Computed values

At the DFT-PBEsol level, Ac₂MnNiO₆ (space group C2/m, #12) shows a largest on-site spin moment of 2.668 μB. According to DFT-HSE06, AgIn₄Bi (space group Pm, #6) has a formation energy from the elements of 0.03 eV per atom. According to MS-PBEl, neutral antisite selenium on the tungsten sublattice (site 2 of 3) in TaW₃S₅Se₃ (space group Cm, #8) (24-atom cell, from the pure elements) (remark: doubtful: it includes the strain energy of another functional's geometry) has a formation enthalpy of 4.65 eV. According to DFT-HSE06, ZnWO₄ (space group I4₁/a, #88) has a mean atomic volume of 11.5 Å³ per atom. As measured, ZnWO4 (P2/c) has a volume of 11.03 Å³/atom (diffraction). At the DFT (LDA) level, a two-dimensional (2D) nanosheet of WSTe shows an electron affinity (EA) of 4.08 eV. At the DFT-r2SCAN level, Pd substituting for Ni (site 1 of 2) in Zr2Ni2P3 (space group P-1) (1 in 8) shows a substitution energy E_sub of 0.50 eV. According to SevenNet-0 (machine-learned potential), HfSnGe2O8 (space group Cmmm) (remark: without LO-TO splitting) has a top zone-centre optical mode of 779 cm⁻¹. At the HISS+SOC level, a (010)-oriented InBi surface (space group Pmmn, #59) (16.9 Å film) (remark: doubtful: it includes the strain energy of another functional's geometry) shows a specific surface energy of 0.31 J/m2. According to r²SCAN+rVV10, Rh substituting for Ti in anatase TiO2 (space group I41/amd) (1 in 10) has a substitution energy E_sub of 8.80 eV. According to DFT-r2SCAN, a film with its surfaces parallel to the (110) planes of PdNi₄ (about 8 Å thick ({210} on the underlying cubic axes)) has an E_vac − EF of 4.37 eV. According to DFT-r2SCAN, scandium-site yttrium in LuScO₃ (space group P6₃/mmc, #194) (1 in 6) has a substitution energy E_sub of 0.40 eV. According to DFT-PBEsol, the (010) surface of Ba2SiO2S2 (space group P21/m) (6.1 Å film) has a theoretical band gap of 3.42 eV. According to r²SCAN-L, Co₃Si (space group I4/mmm, #139) has an average DOS within approximately ±0.2 eV of the Fermi level of 1.139 states/eV per atom, a mean Fermi speed of 2.219 10⁵ m/s, an electron spin polarization in an energy window around EF of -59.52 % and a largest on-site spin moment of 1.344 μB. At the MS-B86bl level, a (100)-oriented Sc₂Ru₃In surface (space group Cmmm, #65) (8.8 Å film) shows a theoretical band gap of 0.00 eV. At the DFT-PBEsol level, a neutral selenium vacancy (next to 2 Cr and 1 Se) in CrAuSe₄ (space group P2/m, #10) (24-atom cell) shows an average DOS within approximately ±0.4 eV of the Fermi level of 0.279 states/eV per atom, a total magnetic moment per cell of 0.007 μB and a largest on-site spin moment of 2.706 μB. According to HSEsol, the (110) surface of BaScAuTe3 (space group Cmcm) (4.2 Å film) (remark: doubtful: the cells may differ in a second way, such as a distortion that only some of them made, so their differences needn't come from the stated change) has an electron affinity (EA) of 3.62 eV. According to PET-OMat-S (machine-learned potential), a (10-11)-oriented Ir₃Co₂ surface (space group R-3m, #166) (4.6 Å film) has a specific surface energy of 2.58 J/m2. At the MACE-MPA-0 (machine-learned potential) level, ordered Bi₂Te₁.₅S₁.₅ (space group Pmn2₁, #31) (remark: doubtful: it includes the strain energy of another functional's geometry) shows an enthalpy of mixing ΔH_mix from the Pnma end members Bi₂S₃ and Bi₂Te₃ of 46.04 meV atom⁻¹. At the DFT-r2SCAN level, Sr₂SbAsO₆ (space group C2/m, #12) shows a mean atomic volume of 13.3 Å³ per atom. According to DFT-r2SCAN, a film with its surfaces parallel to the (101) planes of RhSn₂ (about 11 Å thick, with Pb for the outermost Sn) has an E_vac − EF of 4.11 eV. At the N12 level, aluminum-site zinc (4-fold site) in PdAl₄Si (space group R-3m, #166) (1 in 16) (remark: doubtful) shows a substitution energy E_sub of 0.21 eV. According to DFT-HSE06, Al3Ga2NP4 (space group P1) has an enthalpy of mixing ΔH_mix from the I-4 end members Al₅NP₄ and Ga₅NP₄ of -20.33 meV atom⁻¹. According to r²SCAN+D3(BJ), Ga8Se3S5 (space group Cm) has a formation energy from the elements of -0.76 eV per atom. According to MACE-MPA-0 (machine-learned potential), WPt₁₂Cu₃ (space group P4/mmm, #123) has a GH of 82.60 GPa, a Young's modulus (Voigt–Reuss–Hill average) of 221.3 GPa, an elastic stiffness coefficient c11 of 313.3 GPa, an elastic stiffness coefficient c12 of 183.8 GPa, an elastic stiffness coefficient c13 of 193.6 GPa and an elastic stiffness coefficient c33 of 301.8 GPa. According to DFT-r2SCAN, the (10-11) surface of Mn3Ge2 (space group R-3m) (12.6 Å film) (remark: doubtful) has an E_vac − EF of 4.36 eV. At the OFR2 level, neutral antisite nitrogen on the chromium sublattice in NbCrN (space group P4/nmm, #129) (24-atom cell) shows an average DOS within approximately ±0.4 eV of the Fermi level of 0.459 states/eV per atom. At the DFT-r2SCAN level, Zn substituting for Co in Co3N (space group P6322) (1 in 18) shows an average DOS within approximately ±0.4 eV of the Fermi level of 0.818 states/eV per atom, an electron spin polarization in an energy window around EF of -56.84 %, a total magnetic moment per cell of 19.95 μB and a largest on-site spin moment of 1.399 μB. At the DFT-PBEsol level, gallium-site germanium (site 3 of 4) in CdGa₅Al₅O₁₆ (space group Cm, #8) (1 in 5) (remark: doubtful) shows a substitution energy E_sub of 2.23 eV. At the DFT-HSE06 level, Mg4Hf4Sb3As (space group Amm2) shows a mean atomic volume of 22.3 Å³ per atom. According to SevenNet-l3i5 (machine-learned potential), MnCu₃O₄ (space group Fmmm, #69) has a mean atomic volume of 11.6 Å³ per atom. At the rev-vdW-DF2 level, a (10-10)-oriented LaScCu₄ surface (space group P6/mmm, #191) (3.7 Å film) (remark: doubtful: it includes the strain energy of another functional's geometry) shows a specific surface energy of 1.50 J/m2. At the DFT-r2SCAN level, ordered Hf₀.₅Ti₀.₅MoN (space group Imma, #74) shows an average DOS within approximately ±0.4 eV of the Fermi level of 0.467 states/eV per atom, a GH of 146.2 GPa, a Young's modulus (Voigt–Reuss–Hill average) of 370.2 GPa, an enthalpy of mixing ΔH_mix from the P4/nmm end members HfMoN and TiMoN of 18.42 meV atom⁻¹, a Poisson's ratio (Hill) of 0.266 and a vL (polycrystal) of 6.816 km s⁻¹.